Calculated properties

| Compound | Symmetry | System | Method | Remark | Result | experiment |
|---|---|---|---|---|---|---|
| hexagonal Ba3N | P63/mcm | substitutional La impurity at the Ba site, 1 out of 18 | GGA-PBEsol | - | average DOS within approximately ±0.4 eV of the Fermi level 0.928 states/eV per atom | - |
| orthorhombic BiFeI | Pmn21 | - | GGA-PBE | doubtful | V/N 27 Å³/atom | - |
| rhombohedral N2NaTa | R-3m | (11-20) facet, 7.8 Å slab | r²SCAN | - | mean nearest-neighbour (NN) spacing 2.117 Å; height difference between the highest and lowest nuclei in the film 6.617 Å; smallest interatomic separation 1.942 Å | - |
| B20 MnSi | - | (001) facet, 9.0 Å slab | GGA-PBE | - | mean nearest-neighbour (NN) spacing 2.341 Å; height difference between the highest and lowest nuclei in the film 7.636 Å; smallest interatomic separation 2.301 Å | - |
| orthorhombic AlInN4Sc2 | Pmm2 | - | GGA-PBEsol | - | avg. distance from Al to its 6 NNs 2.170 Å | - |
| rhombohedral Sb2Te3 | R-3m | - | r²SCAN | doubtful: it includes the strain energy of another functional's geometry | ΔEf -0.1 eV atom⁻¹ | formation enthalpy -57 kJ/mol, or -0.118 eV/atom (trigonal) |
| hexagonal Cd3Se2Te | P63mc | substitutional Sb impurity at the Cd site (next to 4 Se), 1 out of 18 | GGA-PBEsol | doubtful | total magnetic moment per cell 0.333 μ_B; highest spin moment of any atom 0.059 μ_B | - |
| V2AlC MAX phase | P63/mmc | (11-20) surface, 7.2 Å film | GGA-PBEsol | - | workfunction 3.9 eV | - |
| tetragonal AuMn2Ni | P4/mmm | (110) facet, 6.3 Å slab | GGA-PBE | - | magnetic moment 2.2 Bohr magnetons per atom | - |
| cubic NiSiV | F-43m | (110) facet, 5.8 Å slab | GGA-PBE | - | magnetic moment 0.1 Bohr magnetons per atom | - |
| trigonal Te2Zr | P-3m1 | - | PBE+D3(BJ) | - | V/N 28 Å³/atom | - |
| zinc-blende AlAs | - | neutral Al monovacancy, 32-atom supercell | LDA | doubtful: the moment doesn't fit the electron count, so bands are partly filled on this k-mesh | total magnetic moment per cell 1.677 μ_B; highest spin moment of any atom 0.285 μ_B | - |
| mohite (Cu2S3Sn) | - | (010) facet, 17.2 Å slab | LDA | - | electron affinity χ 5.0 eV | - |
| monoclinic GaIn3N4 | Cm | (010) facet, 7.0 Å slab | PBEsol+D3(BJ) | - | ionization potential 5.4 eV | - |
| monoclinic BaCClNS | P21/m | - | GGA-PBE | - | V/N 24 Å³/atom | volume 23.32 Å³/atom (diffraction) |
| tetragonal Ba2O6PbSn | I4/m | - | GGA-PBEsol | - | ΔEf -2.1 eV atom⁻¹ | - |
| orthorhombic MoSi8Ta2Ti4W | Amm2 | - | LDA | doubtful: it includes the strain energy of another functional's geometry | ΔH_mix relative to Ti2TaMoSi4 (Pmm2) and Ti2TaWSi4 (Pmm2) -0.270 meV atom⁻¹ | - |
| monoclinic Al6N5P | Cm | - | GGA-PBEsol | - | harmonic average of the effective mass of holes over crystal directions 0.737 m₀ | - |
| VF4 | - | sheet | PW91 | - | computed widest gap in the density of states around EF 2.407 eV; computed highest occupied to lowest unoccupied eigenvalue gap 0.564 eV | - |
| As3N4Sb | - | two-dimensional (2D) nanosheet | GGA-PBE | - | mixing enthalpy ΔH_mix with respect to AsN and SbN in the same 2D structure 8.226 meV atom⁻¹ | - |
| monoclinic SSe3Zr2 | Cm | - | r2SCAN+D3(BJ) | - | harmonic average of the effective mass of holes over crystal directions 0.391 m₀ | - |
| monoclinic MgO6Zn5 | Cm | neutral O monovacancy (site 6 of 6), 36-atom supercell, elemental reference states | SevenNet-0 (machine-learned potential) | - | defect formation enthalpy ΔHf 5.0 eV | - |
| orthorhombic Ir2Si2TaZr | Pmn21 | - | LDA | doubtful: it includes the strain energy of another functional's geometry | ΔEf -1.0 eV atom⁻¹ | - |
| bcc Fe | Im-3m | Nb substituting for Fe, 1 in 32 | GGA-PBEsol | - | average DOS within approximately ±0.4 eV of the Fermi level 0.879 states/eV per atom; DOS spin polarization near EF 28.06 %; total magnetic moment per cell 65.17 μ_B; highest spin moment of any atom 2.295 μ_B | - |
| AuCuSn | - | film, in (001) orientation,, ≈13 Å thick, Sn → Sb substitution at the outermost Sn sites | GGA-PBEsol | - | average DOS within approximately ±0.2 eV of the Fermi level 0.403 states/eV per atom | - |
| tetragonal BiIn | P4/nmm | (100) facet, 9.8 Å slab | GGA-PBE | doubtful: it includes the strain energy of another functional's geometry | E_surf 0.4 J m-2 | - |
| tetragonal CaSrTe2 | P4/mmm | (110) facet, 9.7 Å slab | r²SCAN | - | electron affinity χ 2.5 eV | - |
| Ge-I | - | (111) facet, H-terminated 19.7 Å slab | PBE+rVV10L | - | computed minimum direct band gap 0.244 eV | - |
| NbTiO4 | Cmmm | (100) surface, 9.9 Å film | GGA-PBE | doubtful: it includes the strain energy of another functional's geometry | E_surf 0.8 J m-2 | - |
| RuPdSi2 | Pmn21 | Zn substituting for Ru, 12.5% Zn | GGA-PBE | - | a-axis length 3.161 Å; b-axis length 5.658 Å; unit cell dimension c 6.427 Å; mean dopant–neighbour distance over the 6 closest atoms 2.589 Å; relative variation of the volume per atom 0.934 % | - |
| tetragonal FeTe | - | two-dimensional (2D) nanosheet, 2-layer | PBE+D3(BJ) | - | mean nearest-neighbour (NN) spacing 2.553 Å; thickness t measured between outermost atomic centres 10.09 Å; average spacing between neighboring layers 6.377 Å | - |
| trigonal MoTaW | P3m1 | (11-20) facet, 6.8 Å slab | PET-OMat-S (machine-learned potential) | - | E_surf 2.9 J m-2 | - |